SevenNet-0 (machine-learned potential) run on TaNb₂Si₂C₅ (space group P3m1) finished: bulk modulus B = 218 GPa
PBEsol run on LuScIn₂N₄ (space group Cmmm) (remark: without LO-TO splitting) finished: ω_max(Γ) = 581 cm⁻¹
HSE06 run on HgIn₂SeTe₃ (space group P1) finished: enthalpy of formation = -0.5 eV atom⁻¹
HISS run on Sc₂Sn (space group I4/mmm) finished: calculated E_gap = 0.0 eV
SevenNet-0 (machine-learned potential) run on TiNi₄Ga (space group Cmmm) finished: V/N = 13 Å³/atom
r2SCAN run on ZrAuAl (space group P63mc) finished: electronic DOS in a window of about ±0.2 eV centered on the Fermi energy = 0.265 states/eV per atom, free-carrier plasma energy averaged over all directions = 1.953 eV, intraband plasma frequency ωp (E ∥ ab) = 2.133 eV, Drude plasma energy ħω_p along the c axis = 1.530 eV, direction-averaged resistivity scaling figure of merit (ρ0λ) = 43.83 10⁻¹⁶ Ω m², in-plane ρ0 × λ (⊥ c) = 41.92 10⁻¹⁶ Ω m²
r2SCAN run on Ni₃In (space group Pm3̄m), uniaxial [001] strain of +2.4% (remark: without LO-TO splitting) finished: ω_max(Γ) = 256 cm⁻¹
r2SCAN run on CsTl₂InBr₄ (space group P2/m) (remark: doubtful) finished: electron effective mass = 0.40 m_e
PET-OMat-S (machine-learned potential) run on AgHg₂GaTe₄ (space group I4̄2m) finished: V/N = 34 Å³/atom
r2SCAN run on SrNiGe3 (space group Fmm2) finished: electronic DOS in a window of about ±0.4 eV centered on the Fermi energy = 0.324 states/eV per atom, maximum zone-centre vibrational frequency of the computational cell = 236.0 cm⁻¹
vdW-DF-C09 run on IrSF (space group P3m1) finished: lowest optical-branch frequency at the BZ center (negative for an imaginary mode) = 237.7 cm⁻¹
PBEsol run on NaAgYInI₆ (space group R3), +2% (0001) biaxial strain finished: lowest optical-branch frequency at the BZ center (negative for an imaginary mode) = 29.44 cm⁻¹
HSE06 run on InGa₂Sb₃ (space group Cmc2₁) finished: calculated E_gap = 0.5 eV
r2SCAN run on Sb₂OSeS (space group P1) finished: lowest optical-branch frequency at the BZ center (negative for an imaginary mode) = 33.85 cm⁻¹
r2SCAN run on WMoPt₂ (space group P4/mmm) finished: bulk resistivity at room temperature = 26 μΩ cm
r2SCAN run on Li₂GeSe₂Te (space group Imm2), -1.5% (001) biaxial strain finished: V/N = 26 Å³/atom
PBEsol run on Ta₅Pt (space group Cmmm) finished: electronic DOS in a window of about ±0.2 eV centered on the Fermi energy = 0.759 states/eV per atom, Hill shear modulus = 78.74 GPa, VRH-averaged elastic modulus E = 211.8 GPa, Voigt-Reuss-Hill Poisson ratio ν_VRH = 0.345, polycrystalline longitudinal sound velocity = 4.321 km s⁻¹, shear sound speed (polycrystalline) = 2.101 km s⁻¹
LDA run on Sn₂PbSi (space group P3m1), under an applied pressure of 4.5 GPa finished: calculated E_gap = 0.0 eV
LDA run on Bi₂Se₂IBr (space group Pm), uniaxial [001] strain of +0.8% finished: calculated Eg (direct) = 1.159 eV
PBEsol+DMFT run on HfZrMoIr (space group F4̄3m) finished: largest persistent d-electron local moment in the paramagnet = 0.208 μ_B, largest instantaneous d-shell magnetic moment = 1.689 μ_B, quasiparticle mass enhancement 1/Z = 1.102
vdW-DF-cx run on OsOCl₂ (space group Immm) finished: enthalpy of formation = -1.0 eV atom⁻¹
PBEsol+SOC run on FeP (space group I4₁md) finished: net spin moment = 0.6 μB/atom
LDA run on cubic perovskite BaNbO₃ (space group Pm3̄m), under an applied pressure of 15 GPa finished: V/N = 13 Å³/atom [measured: BaNbO3 (Pm-3m) at ambient pressure: volume = 13.18 Å³/atom (diffraction)]
r2SCAN-L run on Ba2SrCaSb2 (space group P-4m2) finished: enthalpy of formation = -0.9 eV atom⁻¹